First-principles data

When a (110) slab of orthorhombic Sr-Mg-Au compound SrMg2Au in Cmcm (t_film = 4.1 Å) is calculated with HSE, the computed energy band gap is 0.0 eV.
We ran r²SCAN on the (110) surface of HfTi2C2N in I4mm (6.6 Å film) and found that its N(E) within ~0.2 eV of EF is 0.264 states/eV per atom.
We ran MACE-MPA-0 (machine-learned potential) on rhombohedral LaScO3 (lanthanum scandium oxide) in R3c and found that its average volume per atom is 14 Å³/atom. Measurements on LaScO3 (Pnma) find a volume of 13.31 Å³/atom (diffraction).
When tetragonal La-Zr-Ir compound LaZr2Ir2 in I4/mmm is calculated with r²SCAN-L, the N(E) within ~0.4 eV of EF is 0.780 states/eV per atom.
When 9R-BaRuO3 in R-3m is calculated with r²SCAN+rVV10, the N(E) within ~0.4 eV of EF is 0.585 states/eV per atom.
When a neutral Si interstitial in Mg2Si in P-62m (54-atom cell, Mg-rich) is calculated with GGA-PBEsol, the ΔEf is -0.4 eV.
When a (100) slab of alpha-VIr in Cmmm (t_film = 11.5 Å) is calculated with r²SCAN+SOC, the computed energy band gap is 0.0 eV.
We ran DFT-LDA on a (10-10) slab of trigonal Ba2YS3 (barium yttrium sulfide) in P-3m1 (t_film = 14.4 Å) and found that its N(E) within ~0.2 eV of EF is 0.296 states/eV per atom.